With DFT-r2SCAN, we obtain for a Hf dopant on a Sc site in L12 ScIr₃ (No. 221) (1 in every 8 substituted) an a of 3.922 Å, a mean distance between the dopant and its 12 nearest neighbours of 2.778 Å and a ΔV_atom/V_atom of 0.238 %.
Calculations on L12 TaCo₃ (No. 221) with DFT-PBEsol yield an a of 3.589 Å. When TaCo3 (Pm-3m) is measured, a = 3.647 Å (295 K).
With DFT-r2SCAN, we obtain for a S dopant on a Sn site in inverse perovskite Ca₃SnO (1 in every 7 substituted) an a of 4.796 Å, a mean distance between the dopant and its 12 nearest neighbours of 3.426 Å and a ΔV_atom/V_atom of -1.296 %.
Calculations on CsK2ScP2O8 (P-3m1) with DFT-r2SCAN yield an a of 5.507 Å and a unit cell dimension c of 7.863 Å. When it is measured, a = 5.484, c = 7.916 Å (glaserite type).
With DFT-r2SCAN, we obtain for a Zn dopant on a Li site in Li₂Ba₂ZrS₅ (No. 12) (1 in every 6 substituted) an a of 13.64 Å, a lattice constant b of 4.016 Å, a unit cell dimension c of 9.652 Å, a mean distance between the dopant and its 4 nearest neighbours of 2.343 Å and a ΔV_atom/V_atom of -0.445 %.
Calculations on a Br dopant on a F site (site 3 of 4) in Ba₂WO₃F₄ (No. 9) (1 in every 16 substituted) with DFT-HSE06 yield an a of 11.56 Å, a lattice constant b of 9.572 Å, a unit cell dimension c of 7.274 Å, a mean distance between the dopant and its 8 nearest neighbours of 3.160 Å and a ΔV_atom/V_atom of 3.744 %.
Calculations on AuInSn (No. 216) with DFT-r2SCAN yield an a of 6.638 Å, a density of 9.776 g/cm³, a mean NN distance of 2.874 Å and a min. internuclear distance of 2.874 Å.
Calculations on Mg substituting for In in Cu2InMnSe4 (I-42m) (1 in 4) with DFT-PBEsol yield an a of 5.648 Å, a unit cell dimension c of 11.17 Å, a mean distance between the dopant and its 4 nearest neighbours of 2.576 Å and a ΔV_atom/V_atom of -0.909 %.
With DFT-r2SCAN, we obtain for Y5Ge3 (P63/mcm) an a of 8.493 Å and a unit cell dimension c of 6.439 Å. Measurements on it find a = 8.47, c = 6.35 Å (hexagonal).
With DFT-r2SCAN, we obtain for a Mg dopant on an Al site (site 2 of 4) in Al₆AsSb₅ (No. 25) (1 in every 24 substituted) an a of 4.301 Å, a lattice constant b of 13.01 Å, a unit cell dimension c of 6.092 Å, a mean distance between the dopant and its 4 nearest neighbours of 2.755 Å and a ΔV_atom/V_atom of 0.480 %.
Calculations on a S dopant on a Se site (site 2 of 5) in HfSn₄Se₁₀ (No. 164) (10% S doping) with HSE06+D3 yield an a of 3.784 Å, a unit cell dimension c of 31.65 Å, a mean distance between the dopant and its 3 nearest neighbours of 2.558 Å and a ΔV_atom/V_atom of -0.981 %.
With DFT-r2SCAN, we obtain for a Bi dopant on a Sb site in LaAuSb (No. 194) (1 in every 12 substituted) an a of 4.695 Å, a unit cell dimension c of 17.14 Å, a mean distance between the dopant and its 3 nearest neighbours of 2.935 Å and a ΔV_atom/V_atom of 0.441 %.
Calculations on Nb substituting for V in zircon-type ScVO4 (I41/amd) (1 in 6) with DFT-r2SCAN yield an a of 6.794 Å, a unit cell dimension c of 6.204 Å, a mean distance between the dopant and its 4 nearest neighbours of 1.829 Å and a ΔV_atom/V_atom of 1.818 %.
With DFT-r2SCAN, we obtain for a S dopant on a Si site in antifluorite Mg₂Si (1 in every 16 substituted) an a of 6.333 Å, a mean distance between the dopant and its 8 nearest neighbours of 2.834 Å and a ΔV_atom/V_atom of -0.224 %.
Calculations on MgCuHfO₄ (No. 74) with DFT-r2SCAN yield an a of 6.087 Å, a lattice constant b of 6.348 Å, a unit cell dimension c of 8.279 Å, a density of 6.858 g/cm³, a mean NN distance of 2.021 Å and an average distance between Hf and its 6 nearest neighbours of 2.077 Å.
Calculations on an Al dopant on an In site in Sr₅InGe₂ (No. 69) (1 in every 4 substituted) with DFT-r2SCAN yield an a of 11.76 Å, a lattice constant b of 11.77 Å, a unit cell dimension c of 16.25 Å, a mean distance between the dopant and its 8 nearest neighbours of 3.561 Å and a ΔV_atom/V_atom of -0.410 %.